First-principles data

compound  space group  case  theory  remark  highest-frequency Γ mode without LO–TO splitting [cm⁻¹]  experiment
tetragonal SiO₂  I4₁/amd, No. 141  uniaxial [100] strain of -2.4%, laterally clamped  PBE  without LO-TO splitting  979  unstrained SiO2 (P42/mnm): highest zone-centre phonon 966.2 cm⁻¹ (Raman)